Simulation summary

| Compound | Space group | Case | Functional | Remark | Result | measured |
|---|---|---|---|---|---|---|
| La₄RuCu | Cmmm | - | r2SCAN meta-GGA | - | volume 33.4 Å³/atom | - |
| Ba₂Cu₂HfSe₃S₂ | C2/m | - | DFT-LDA | doubtful: it includes the strain energy of another functional's geometry | excess enthalpy over a mechanical mixture of C2/m Ba₂Cu₂HfS₅ and C2/m Ba₂Cu₂HfSe₅ 6.063 meV/atom | - |
| VRh2 | Cmcm | - | r2SCAN meta-GGA | - | softest optical mode frequency at q = 0 (negative if unstable) 74.66 1/cm | - |
| AgAlS₂ | P3m1 | - | DFT-LDA | - | calculated energy band gap 1.69 eV | AgAlS2 (chalcopyrite, I-42d): band gap 3.13 eV |
| SrTiSb | I4/mmm | - | GGA-PBEsol | - | heat of formation -0.60 eV/atom | - |
| CsRbCaBr₄ | I4mm | - | DFT-LDA | without LO-TO splitting | top zone-centre optical mode 261 1/cm | - |
| ordered W₀.₇₅Mo₀.₂₅S₀.₅Se₁.₅ | P3m1 | +1.5% (0001) biaxial strain, out-of-plane dimension fixed | HSE06+D3(BJ) | - | calculated direct gap Eg,dir 1.041 eV; strain energy 7.366 meV/atom; average in-plane normal stress (+ tensile, − compressive) 4.163 GPa | - |
| Ag₂ScInS₄ | I4̄ | +3.6% [001]/[100] shear strain | r2SCAN meta-GGA | - | average nearest-neighbor distance 2.480 Å; shortest In–neighbor distance in the first coordination shell 2.469 Å; largest In–ligand distance in the first coordination shell 2.477 Å | - |
| In₂Te₅ | C2/m | +0.75% uniaxial strain parallel to [010] | rVV10 | - | calculated direct gap Eg,dir 0.727 eV | - |
| CaInSeS | R3m | - | HSE06 hybrid DFT | - | N(E) within ~0.2 eV of EF 0.587 states/eV per atom; Fermi velocity averaged over the Fermi surface 2.777 10⁵ m/s; G_Hill 24.08 GPa; E_VRH 62.56 GPa; elastic stiffness constant C11 72.62 GPa; elastic stiffness constant C12 39.68 GPa | - |
| CuAl2-type FeGe₂ | - | under biaxial strain of +2.4% in the (110) plane | HSE06 hybrid DFT | - | net magnetic moment μ 0.77 μB per atom | - |
| Cd₃PbSe₄ | R3m | - | DFT-LDA | - | volume 29.6 Å³/atom | - |
| NbMnFeSn | F4̄3m | - | SCAN | - | directionally averaged hole effective mass (harmonic mean) 0.561 m_e | - |
| Ag₂VPO₆ | C2/m | - | r2SCAN meta-GGA | - | volume 12.2 Å³/atom | volume 12.33 Å³/atom (diffraction) |
| InAl₂B₂N₅ | Imm2 | +3% strain along the [001] axis, no transverse cell relaxation | GGA-PBEsol | - | calculated energy band gap 1.91 eV | - |
| SrIn₂ | I4₁/amd | - | r2SCAN meta-GGA | - | heat of formation -0.52 eV/atom | - |
| ordered BeSiP₁.₅As₀.₅ | C2 | - | GGA-PBEsol | - | polycrystalline transverse sound velocity 4.777 km/s; θD from the mean sound velocity 610.8 K | - |
| Li₂PbF₆ | P3̄1m | - | optB88-vdW | - | volume 11.6 Å³/atom | - |
| Ge2BiNbO6 | R3 | - | r2SCAN+rVV10 | - | theoretical density 5.712 g/cm³; average nearest-neighbor distance 1.994 Å; a-axis lattice constant 5.396 Å; unit-cell parameter c 18.78 Å; average of the 3 shortest interatomic distances from the Ge site 1.957 Å | - |
| Mg2Zn5S7 | R3m | - | HSE06 hybrid DFT | - | calculated direct gap Eg,dir 3.430 eV | - |
| AlBN₂ | Pmn2₁ | under 8 GPa | r2SCAN meta-GGA | - | volume 7.8 Å³/atom | - |
| HfTi₂SiC₄ | P3m1 | under biaxial strain of +1.6% in the (0001) plane | r2SCAN+D3(BJ)-ATM | without LO-TO splitting | top zone-centre optical mode 824 1/cm | - |
| ordered BaSe₀.₂₅S₀.₅Te₀.₂₅ | Pmmm | +0.5% uniaxial strain parallel to [001] | GGA-PBEsol | without LO-TO splitting | top zone-centre optical mode 192 1/cm | - |
| Sc2GaAlN4 | I-4 | - | M11 | - | calculated energy band gap 8.89 eV | - |